Calculated properties

L12 CrPt3 [Pm-3m, No. 221], +1.5% biaxial strain in the (110) plane / DFT (PBEsol) / V/N 14.6 Å^3/atom [measured: unstrained CrPt3 (Pm-3m): volume 14.52 Å³/atom (diffraction)]
Nb2Si2CGe3 [Cmm2, No. 35] / PET-MAD-S 1.6 (machine-learned potential) / ΔHf 0.27 eV atom⁻¹
C10H12N4O5Se [P1, No. 1] / rVV10 / G_VRH 8.35 GPa / Young's modulus E in the Hill approximation 22.21 GPa / VRH Poisson's ratio 0.330
TiZnPb2 intermetallic [P4/mmm, No. 123] / TM (remark: doubtful) / average vF 4.875 10⁵ m/s
PrSCl [P4/nmm, No. 129], +3.6% shear strain between [110] and [001] / hybrid DFT (HSE06) / calculated E_gap 1.70 eV
LiMgPtPb intermetallic [F-43m, No. 216] / DFT (PBEsol) / elastic modulus C44 52.76 GPa / VRH Poisson's ratio 0.332 / longitudinal sound velocity vl (polycrystalline) 3.471 km s⁻¹ / transverse acoustic velocity vT in polycrystalline form 1.742 km s⁻¹ / elastic Debye temperature θD 223.2 K
RbK4CuBi2 [R-3m] / hybrid DFT (HSE06) / elastic modulus C33 34.62 GPa / elastic modulus C44 0.48 GPa / VRH Poisson's ratio 0.375
TiFe4Ir intermetallic [F-43m, No. 216], +1.2% uniaxial strain along [001] / DFT (r2SCAN) (remark: doubtful) / net magnetization 1.69 μB per atom
cubic perovskite potassium niobate, +3% uniaxial strain along [001] / DFT (PBEsol) / V/N 12.9 Å^3/atom [measured: unstrained KNbO3 (P4mm): volume 12.98 Å³/atom (diffraction)]
Cd5BeSe4Te2 [P3m1, No. 156] / DFT (PBEsol) / elastic modulus C44 12.26 GPa / VRH Poisson's ratio 0.391 / longitudinal sound velocity vl (polycrystalline) 3.392 km s⁻¹ / transverse acoustic velocity vT in polycrystalline form 1.438 km s⁻¹ / elastic Debye temperature θD 158.8 K
CaRh3Ga2 [P6/mmm] / r2SCAN+SOC / V/N 17.1 Å^3/atom
barium iron oxide (Ba3Fe2O5) [Immm, No. 71] / DFT (PBEsol) / V/N 15.9 Å^3/atom